Computed values

Sn2S3Se, sheet; HSE06; calculated Eg^dir: 2.024 eV; directional harmonic mean hole mass ⟨1/mh*⟩⁻¹: 0.341 mₑ
Pb4SnSTe4 (#166); PBEsol; mean atomic volume: 31.3 Å3/atom
Mn6Fe3Co2Ni (#8), +0.5% biaxial strain parallel to (001); HSE06; calculated band-gap energy: 0.00 eV
AuAg (#11); PBEsol; aggregate shear-wave velocity VS: 1.556 km s⁻¹; θD from elastic constants: 204.3 K
Pd4AuCuSn2 (Pmmm), -3% biaxial strain in the (001) plane; HSE06; calculated band-gap energy: 0.00 eV
Ba2AlSnP (#11); MS0; calculated Eg^dir: 0.621 eV
lanthanum yttriate (#74), +2% biaxial strain parallel to (100); DD-r2SCANH; calculated Eg^dir: 5.769 eV
Hf2VSe4Te2 (C2/m), at 6 GPa; rev-vdW-DF2; average DOS within approximately ±0.2 eV of the Fermi level: 0.506 states/eV per atom; degree of spin polarisation around EF: 47.20 %; largest local spin magnetic moment μ_spin: 1.259 μB
GdRhP (#109); HSE06; magnetic moment per atom: 2.36 μB per atom
Al5P2As3 (#119); AM05; calculated Eg^dir: 1.494 eV
Pd2TeSeO6 (Cm); HSE06; calculated Eg^dir: 2.677 eV; directional harmonic mean hole mass ⟨1/mh*⟩⁻¹: 2.182 mₑ
mercury chromite (#141), under biaxial strain of -3% in the (100) plane, other dimensions fixed; r2SCAN; magnetic moment per atom: 0.00 μB per atom
C28H10F8S4 (#14); r2SCAN+D3(BJ)+SOC; ΔEf: -0.30 eV/atom
lanthanum disilicide (#141), using the CmSi2 lattice constants; PBEsol (remark: without LO-TO splitting); maximum zone-center phonon frequency (no LO-TO splitting): 485 cm⁻¹
α-NiMoO4 (C2/m), +1.6% biaxial strain in the (100) plane; PBEsol (remark: doubtful); directional harmonic mean hole mass ⟨1/mh*⟩⁻¹: 3.461 mₑ
Co4CuIn3 (#123); r2SCAN; ΔEf: 0.23 eV/atom
Hg4SSeTe2 (#40); Stillinger-Weber (force field); bulk modulus B0: 49 GPa
Li2MgPbS4 (#82); mBEEF (remark: doubtful: it includes the strain energy of another functional's geometry); ΔEf: -1.08 eV/atom
delta′-niobium(III) nitride (#194), P = 1.5 GPa; WC; average DOS within approximately ±0.2 eV of the Fermi level: 0.318 states/eV per atom; average electron speed at the Fermi level: 4.256 10⁵ m/s
Ge2S3Te, sheet; LDA (remark: doubtful); WF: 5.42 eV
SrMnSn (#129), P = 1 GPa; PBEsol; largest local spin magnetic moment μ_spin: 3.583 μB
WC-type ruthenium monoboride; rSCAN; mean atomic volume: 10.1 Å3/atom
WSbBi (I4/mmm); SG4; average DOS within approximately ±0.2 eV of the Fermi level: 0.468 states/eV per atom
Co3RuAg6Cu6 (#6), +1% uniaxial deformation along [100]; HSE06; calculated band-gap energy: 0.00 eV
InTe (Pm-3m), at 1.5 GPa; PBEsol; mean atomic volume: 26.4 Å3/atom [experimental value: InTe (Fm-3m) at ambient pressure: volume = 29.22 Å³/atom (diffraction)]
lead orthogermanate (#26); HSE06; calculated band-gap energy: 1.08 eV
SrCaS2O8 (#148), +1.6% strain along [0001], no Poisson relaxation; r2SCAN; calculated band-gap energy: 6.88 eV
Co2SiGe (#4); PET-OMat-S (machine-learned potential); ΔEf: -0.38 eV/atom
Sc2AsSb (#166), +1.5% biaxial strain parallel to (10-10); r2SCAN; mean atomic volume: 23.4 Å3/atom
Sn2MgO3 (#31), -1% biaxial strain parallel to (001); HSE06; strong-absorption edge at α = 10 × 10⁴ cm⁻¹: 2.288 eV; R(589 nm): 23.75 %; real refractive index (589 nm): 2.896; imaginary part of the refractive index at 589 nm: 0.114; real refractive index (193 nm): 1.711; imaginary part of the refractive index at 193 nm: 0.904
Pd2Au5AgHg (P-1), P-1 order with 0% unlike pairs; PET-MAD-S 1.6 (machine-learned potential); ΔEf: -0.06 eV/atom
Ga4Al4Te3SeS4 (#156), -3% uniaxial deformation along [11-20]; rev-vdW-DF2 (remark: doubtful); electron effective mass m*: 0.48 mₑ